Formula & Symmetry & System & Method & Remark & Result & expt. \\
\hline
tetragonal HfPd₂Cu & I4/mmm & - & PET-OMat-S (machine-learned potential) & - & elastic tensor component C44 84.10 GPa; Hill-averaged Poisson ratio 0.323; polycrystalline P-wave velocity 4.530 km/s; speed of sound (shear waves, polycrystal) 2.316 km/s; Debye temperature (elastic) 309.6 K & - \\
wurtzite BeS & P6₃mc & at 4.5 GPa & HSE06+BSE & - & EB of the lowest-lying direct exciton 0.422 eV; n_BSE(589 nm) 2.499 & - \\
cubic BaSrCuAg & F4̄3m & - & LDA & - & ΔHf 0.0 eV per atom & - \\
trigonal Ti₃C₂N & P3̄m1 & - & r2SCAN & - & incompressibility 274 GPa & - \\
tetragonal SiSe₂ & P4₁2₁2 & - & SCAN & doubtful: it includes the strain energy of another functional's geometry & ΔHf -0.1 eV per atom & SiSe2 (Ibam): formation enthalpy = -180 kJ/mol (298 K, thermochemical tables) \\
TaRuNiCu & Pmmm & -0.8% biaxial strain in the (001) plane & PBEsol & without LO-TO splitting & ω_max(Γ) 263 cm-1 & - \\
tetragonal NaAlS₂ & P4̄m2 & - & WC & - & cell volume per atom 23 Å³ per atom & - \\
YCu2Ga3 & P6/mmm & - & PET-MAD-S 1.6 (machine-learned potential) & - & incompressibility 85 GPa & - \\
rhombohedral MgSnF₆ & R3̄ & - & PBEsol & - & ΔHf -2.6 eV per atom & - \\
ScAl2N3 & P-6m2 & -0.75% uniaxial strain along [1-100] & HSE06 & - & a-axis length 3.453 Å; length of lattice vector c 12.71 Å; theoretical density 3.546 g/cm^3; average nearest-neighbor distance 1.988 Å; shortest bond length from Al to its first coordination sphere 1.968 Å; first-shell Al bond distance (max.) 2.186 Å & - \\
BeZnGe2Sb3P & P1 & - & HSE06 & - & calculated minimum direct band gap 1.031 eV; hole effective mass mh* harmonically averaged over directions 0.142 m_e & - \\
tetragonal LiCa₂NSe & P4/mmm & with the lattice vectors of LiCa₂NTe & HSE06 & - & calculated band gap 1.9 eV & - \\
tetragonal Hf₄RhIn & P4/mmm & (001)-plane biaxial strain: -2.4% & r2SCAN & - & lattice strain perpendicular to the (001) planes 4.218 % & - \\
cinnabar (HgS) & P3₂21 & (112̄0)-plane biaxial strain: +1.6% & PET-MAD-S 1.6+D3(BJ) (machine-learned potential) & without LO-TO splitting & ω_max(Γ) 338 cm-1 & unstrained HgS (cinnabar, P3121): highest zone-centre phonon = 347.6 cm⁻¹ (powder, Raman spectroscopy) \\
monoclinic Ta₅Mo & P2/m & - & optB88-vdW & - & calculated band gap 0.0 eV & - \\
Ta8SiGe3 & P422 & - & TM & - & ΔHf -0.5 eV per atom & - \\
CsCl-type CoSi & Pm-3m & -2.25% biaxial strain in the (001) plane, other dimensions held & HSE06 & - & density of electronic states g(E) within roughly 0.2 eV on either side of the Fermi level 0.085 states/eV per atom; spin polarization near the Fermi level 51.65 %; largest single-site spin moment (m_max) 1.063 Bohr magnetons; elastic strain energy 17.44 meV per atom; avg. in-plane stress (+ = tension) -12.58 GPa & - \\
triclinic Cu₄Sn₂S₂TeSe₃ & P1 & - & PBEsol & - & cell volume per atom 22 Å³ per atom & - \\
orthorhombic Y₃GaSe₂ & Immm & (001)-plane biaxial strain: +1% & PET-OMAD-S (machine-learned potential) & - & elastic strain energy 1.609 meV per atom; avg. in-plane stress (+ = tension) 1.109 GPa & - \\
Rb2LiYI6 & Fm-3m & - & SevenNet-0 (machine-learned potential) & without LO-TO splitting & ω_max(Γ) 154 cm-1 & - \\
Ca2In2Se5 & P-3m1 & - & evGW@r2SCAN & - & calculated band gap 1.7 eV & - \\
tetragonal NiPdSi₄ & P4/mmm & - & PBEsol & - & Γ-point frequency of the computational cell's topmost phonon branch 397.9 cm-1 & - \\
hexagonal TiNiSi & P6̄2m & - & PBEsol & without LO-TO splitting & ω_max(Γ) 439 cm-1 & - \\
trigonal In₄N₂PAs & P3m1 & - & r2SCAN & without LO-TO splitting & ω_max(Γ) 530 cm-1 & - \\